Calculated properties

With PET-MAD-S 1.6 (machine-learned potential), we obtain for SnGeO₄ [Cmmm, no. 65] a lowest q = 0 optical phonon frequency ν_opt (minus sign if imaginary) of 136.1 cm-1. With GGA-PBEsol, we obtain for SiWO5 [Pmma] a heat of formation of -2.10 eV/atom. Calculations on PbSn₂SSe₂ [P3m1, no. 156] with GGA-PBEsol yield a cell parameter a of 4.194 Å, a lattice constant c of 10.28 Å, a density ρ of 6.729 g/cm3 and an average distance from each atom to its closest neighbor of 2.941 Å. Calculations on Ti₃CN₂ [P2₁/m, no. 11] (-3% isotropic strain within the (001) plane) with GGA-PBE yield a cell parameter a of 5.084 Å, a b of 2.930 Å, a lattice constant c of 7.534 Å, a density ρ of 5.433 g/cm3, an average distance from each atom to its closest neighbor of 2.096 Å and a minimum first-shell distance around Ti of 2.090 Å. Calculations on face-centered cubic Ti with MS2 yield a density of states at the Fermi energy of 1.543 states/eV per atom, a mean carrier speed at the Fermi energy of 3.484 10⁵ m/s and an energy relative to the P6/mmm phase of 63.34 meV per atom. When unstrained SiC (8H, P63mc) is measured, the band gap is 2.86 eV (indirect, exciton gap). Calculations on 8H-SiC (+1.5% isotropic strain within the (0001) plane) with HSE06@PBE yield a calculated E_gap of 2.64 eV. When SrTiO3 (Pm-3m) is measured, the electron mass is 1.5 mₑ (a cyclotron mass, at a low temperature, by quantum oscillations, on electron-doped single crystals). Calculations on SrTiO3 [Pm-3m] (on the lattice of SrSnO3) with GGA-PBE yield an average electron effective mass of 0.65 m₀. Calculations on W₄Mo₃ [C2/m, no. 12] (-0.75% uniaxial deformation along [001]) with GGA-PBE yield a N(E) within ~0.2 eV of E_F of 0.530 states/eV per atom. When ScAlO3 (perovskite, Pnma) is measured, the density is 4.28 g/cm³. Calculations on ScAlO₃ [Cm, no. 8] with GGA-PBEsol yield a cell parameter a of 12.52 Å, a b of 3.110 Å, a lattice constant c of 5.914 Å, a density ρ of 3.582 g/cm3, an average distance from each atom to its closest neighbor of 1.866 Å and a ∠(a, c) of the conventional cell of 104.9 deg. With r²SCAN, we obtain for Zr₂CN [R3̄m, no. 166] a volume of 12.6 Å^3/atom. Calculations on BaCaTi₂O₆ [Fm3̄m, no. 225] (+2.4% isotropic strain within the (001) plane) with GGA-PBEsol yield a directional harmonic mean hole mass ⟨1/m_h*⟩⁻¹ of 1.130 m₀, an E(ε) − E(0) of 14.49 meV per atom and a mean biaxial stress (tension positive) of 7.946 GPa. With GGA-PBEsol, we obtain for PbGe₇ [P3m1, no. 156] a N(E) within ~0.2 eV of E_F of 0.146 states/eV per atom. Calculations on Sn₂Si₃C₄Ge [R3m, no. 160] with GGA-PBEsol yield a volume of 14.4 Å^3/atom. With DFT-LDA, we obtain for PbLaNi₂S₆ [Fm3̄m, no. 225] a calculated E_gap of 0.00 eV. Calculations on Al₂PAs [R3m, no. 160] (+1% isotropic strain within the (0001) plane) with HSE06@PBE yield a calculated smallest direct gap of 2.877 eV. Calculations on YRe₂SiC [Cmcm, no. 63] (+2% isotropic strain within the (001) plane) with GGA-PBE yield a cell parameter a of 4.032 Å, a b of 11.14 Å, a lattice constant c of 7.131 Å, a density ρ of 10.40 g/cm3, an average distance from each atom to its closest neighbor of 2.221 Å and a minimum first-shell distance around Si of 2.478 Å. With r²SCAN, we obtain for Na₂HgSiO₄ [C222₁, no. 20] a heat of formation of -1.99 eV/atom. Calculations on wurtzite GaAs (+0.75% uniaxial deformation along [0001]) with GGA-PBEsol yield a mean transverse strain ε_trans of -0.131 %. Calculations on Co₂PCl [R3m, no. 160] with rev-vdW-DF2 yield a N(E) within ~0.2 eV of E_F of 0.488 states/eV per atom, a mean carrier speed at the Fermi energy of 2.410 10⁵ m/s, a degree of spin polarisation around E_F of -13.09 % and a maximum site-projected spin moment of 1.561 μ_B. With GGA-PBE, we obtain for CaMgF4 [Pmn21] a calculated smallest direct gap of 6.340 eV. With GFN1-xTB (tight binding), we obtain for AlB₅N₆ [P6̄2m, no. 189] (remark: doubtful: it relaxed to a cell whose proportions differ from the given one's by over 8%) a calculated E_gap of 2.04 eV. Calculations on BaAlGe [P6̄m2, no. 187] (+2.25% isotropic strain within the (0001) plane) with GGA-PBE (remark: without LO-TO splitting) yield a highest Γ-point phonon frequency of 296 cm-1. With GGA-PBEsol, we obtain for CdMg₅Se₆ [P3m1, no. 156] (remark: without LO-TO splitting) a highest Γ-point phonon frequency of 319 cm-1. With HSE06@PBE, we obtain for GeSi₂O₆ [C2, no. 5] (uniaxial ε_[100] = +3%, ε_⊥ = 0) a calculated E_gap of 6.37 eV.